Computed values

Calculations on Th3P4-type Hf<sub>3</sub>N<sub>4</sub> with r²SCAN yield an atomization energy per atom of 7.30 eV per atom.

Calculations on MoLi<sub>2</sub>O<sub>4</sub> [R-3] with vdW-DF2 yield a formation energy of -2.5 eV per atom. In the lab, it shows a formation enthalpy of -363.36 kcal/mol (298 K).

Calculations on PtGd [Pnma] with DFT-LDA yield an atomic volume of 21 Å³/atom. In experiments on it, the volume is 22.25 Å³/atom (diffraction).

With B3LYP, we obtain for In<sub>4</sub>P<sub>6</sub>S<sub>18</sub> [P2<sub>1</sub>/c] (remark: it relaxed far from the starting structure) a calculated smallest direct gap of 2.70 eV.

Calculations on B1 ZrN with BLYP yield an isotropic shear modulus of 136 GPa, a polycrystalline elastic modulus E of 341 GPa, a ν (polycrystalline) of 0.255, an elastic modulus C<sub>11</sub> of 471 GPa, an elastic modulus C<sub>12</sub> of 112 GPa and an elastic modulus C<sub>13</sub> of 112 GPa. In experiments on it, the shear modulus is 160 GPa, the Young's modulus is 510 GPa (fcc), the Poisson's ratio is 0.22 (sound velocity), the C11 is 471 GPa (rock salt) and the C12 is 88 GPa (295 K, neutron scattering).

With SCAN, we obtain for CuCa<sub>2</sub>O<sub>3</sub> [Immm] (remark: in its own antiferromagnetic order) a magnetic moment per atom of 0.0 μB/atom.

Calculations on GaBa<sub>2</sub>Se<sub>4</sub> [P2<sub>1</sub>/c] (cell and ions relaxed in r2SCAN+rVV10) with HSE06 with spin-orbit coupling yield a calculated smallest direct gap of 1.89 eV. Experiment gives it a band gap of 1.63 eV (UV/vis/NIR diffuse reflectance).

With HSE, we obtain for δ-Y<sub>2</sub>S<sub>3</sub> [P2<sub>1</sub>/m] a calculated band-gap energy of 2.4 eV. Measurements on Y2S3 (P21/m) find a band gap of 2.58 eV (monoclinic).

With G0W0@r2SCAN, plus r2SCAN's shift by spin-orbit coupling, we obtain for BiAgP<sub>2</sub>Se<sub>6</sub> [R-3] (cell and ions relaxed in r2SCAN+rVV10) a calculated band-gap energy of 1.9 eV. Experiment gives BiAgP2Se6 (R-3) a band gap of 1.6 eV (an indirect gap, at 20 K, by optical transmission, on a thin flake).

Calculations on spinel Ni<sub>3</sub>S<sub>4</sub> with HSE yield a lattice constant a of 9.615 Å. In the lab, Ni3S4 (Fd-3m) shows a = 9.48 Å.

Calculations on VGdO<sub>4</sub> [I4<sub>1</sub>/amd] with LAK (remark: in its own antiferromagnetic order) yield a magnetic moment per atom of 0.0 μB/atom.

Calculations on orthorhombic CoP with revTPSS yield an isotropic shear modulus of 123 GPa, a polycrystalline elastic modulus E of 312 GPa, a ν (polycrystalline) of 0.266, an elastic modulus C<sub>11</sub> of 391 GPa, an elastic modulus C<sub>12</sub> of 161 GPa and an elastic modulus C<sub>13</sub> of 130 GPa.